compound	space group	case	expt.	theory	remark	result
CeIr3	R-3m, No. 166	uniaxial ε_[11-20] = +1.6%, ε_⊥ = 0	unstrained CeIr3 (R-3m): band gap 0 eV (a metal, no gap)	BEEF-vdW	-	computed band gap 0.00 eV
BiSbTe3	R3m	-	-	MS-PBEl	doubtful: it relaxed to a cell whose proportions differ from the given one's by over 8%	computed band gap 0.00 eV
CH8N4O4S	P-1, No. 2	pressure: 1 GPa	-	r²SCAN+D3(BJ)	-	maximum first-shell bond length around hydrogen 1.050 Å; relative volume change -5.497 %
B2In3N4P	I-4m2, No. 119	-	-	evGW0@r²SCAN	-	computed direct band gap 0.577 eV
rhombohedral P	-	-	P (Cmce): volume 19.03 Å³/atom (293 K, diffraction)	r²SCAN+D3(BJ)	-	average volume per atom 15.4 Å³ per atom
Nb3Cr5	Im-3m, No. 229	-	-	r2SCAN	-	D(E) averaged from about 0.2 eV below to about 0.2 eV above E_F 0.642 states/eV per atom
cubic SrVO3	Pm-3m, No. 221	uniaxial strain ε = +1.5% along [110]	unstrained SrVO3 (Pm-3m): volume 11.35 Å³/atom (diffraction)	PBEsol	-	average volume per atom 11.2 Å³ per atom
Sn5Se7	C2/m, No. 12	-	-	PET-OMat-S (machine-learned potential)	-	Hill shear modulus 12.13 GPa; isotropic Young's modulus in the Voigt–Reuss–Hill (VRH) scheme 30.09 GPa; Poisson's ratio (Voigt–Reuss–Hill average) 0.240; speed of sound (longitudinal, polycrystalline) 2.511 km s⁻¹; transverse sound velocity v_t of the polycrystalline aggregate 1.468 km s⁻¹; θ_D from elastic constants 159.3 K
M-Nb2O5	-	uniaxial strain ε = -2% along [110]	unstrained Nb2O5 (I4/mmm): volume 14.29 Å³/atom (diffraction)	r²SCAN+SOC	-	average volume per atom 14.0 Å³ per atom
VRuFe2	P4/mmm, No. 123	-	-	PBEsol	-	B_0 247 GPa
Hf2MnIr2NiAl2	P-4m2, No. 115	-	-	PET-OMat-S (machine-learned potential)	-	average volume per atom 15.0 Å³ per atom
layered perovskite Sr2MoO4	-	uniaxial strain ε = +2% along [001]	unstrained Sr2MoO4 (I4/mmm): band gap 0 eV (a metal, no gap)	HSE06	-	computed band gap 0.00 eV
BaCuZn2	Cmcm, No. 63	uniaxial strain ε = -0.75% along [100]	-	PBEsol	-	average volume per atom 21.9 Å³ per atom
BiOF	R-3m	+1.5% shear strain between [1-100] and [0001]	-	r²SCAN+D3(BJ)	doubtful	directionally averaged hole effective mass (harmonic mean) 1.659 m0
AuS2I	C2221, No. 20	-	-	SCAN+rVV10	-	average volume per atom 28.3 Å³ per atom
Tl2SbBi	F-43m	-	-	r2SCAN	-	D(E) averaged from about 0.4 eV below to about 0.4 eV above E_F 0.188 states/eV per atom; ΔE relative to the P-4m2 configuration 0.636 meV per atom